## N5Nb3Ti2 (#12)
DFT (PBEsol) results
volume: 10.0 Å³ per atom

## AlMoTi2 (#123)
r2SCAN+SOC results
volume: 16.0 Å³ per atom

## ordered Sc0.75Ga0.25N (#215)
hybrid DFT (HSE06) results
volume: 13.7 Å³ per atom

## InNa5S4 (#11)
PET-MAD-S 1.6 (machine-learned potential) results
volume: 23.2 Å³ per atom

## zirconium monogermanide (#15)
DFT (PBEsol) results
volume: 18.3 Å³ per atom

## ordered Hf0.5Ti0.5Te (#189)
DFT (r2SCAN) results
volume: 22.5 Å³ per atom

## GaAl4InP3Sb3 (Pm)
PET-MAD-S 1.6 (machine-learned potential) results
volume: 25.4 Å³ per atom

## ordered Sc0.2In0.8N (#87)
MACE-MPA-0 (machine-learned potential) results
volume: 12.7 Å³ per atom

## Al2AsGa3NP3 (#20)
PET-OMAD-S (machine-learned potential) results
volume: 18.3 Å³ per atom

## GaIr2Ti8 (#12)
MACE-MPA-0 (machine-learned potential) results
volume: 15.8 Å³ per atom

## Cd2SnPbAs2Sb2 (P1)
PET-OMat-S (machine-learned potential) results
volume: 33.6 Å³ per atom

## pyrite-type N2Sn
DFT (r2SCAN) results
volume: 11.0 Å³ per atom

## V5Si (Cmmm)
DFT (PBEsol) results
volume: 12.8 Å³ per atom

## Mg2SeTe3Zn2 (#6)
hybrid DFT (HSE06) results
volume: 29.5 Å³ per atom

## CdHg3S2Se2 (Amm2)
Stillinger-Weber (force field) results
volume: 26.5 Å³ per atom

## Ga6S2SeTe3 (#8)
r2SCAN+D3(BJ) results
volume: 27.3 Å³ per atom

## Ag3PTe4 (#31)
DFT (r2SCAN) results
volume: 30.4 Å³ per atom

## ClK2ORb (#127)
hybrid DFT (HSE06) results
volume: 28.5 Å³ per atom

## TiCo2Al5 (I4/mmm)
EAM (force field) results
remark: doubtful: it relaxed to a cell whose proportions differ from the given one's by over 8%
volume: 15.3 Å³ per atom

## AgAu2Pd4 (#15)
EAM (force field) results
volume: 15.6 Å³ per atom

## O8Ti2VW (#65)
MACE-MPA-0 (machine-learned potential) results
remark: not the ground state
volume: 11.1 Å³ per atom

## yttrium dicarbide (#69)
DFT (PBEsol) results
volume: 13.5 Å³ per atom
expt.: YC2 (I4/mmm): volume = 13.95 Å³/atom (diffraction)

## AgCa4Mg3Sr4 (#1)
DFT (PBEsol) results
volume: 38.0 Å³ per atom

## silicon monosulfide (#12)
vdW-DF2 results
volume: 25.3 Å³ per atom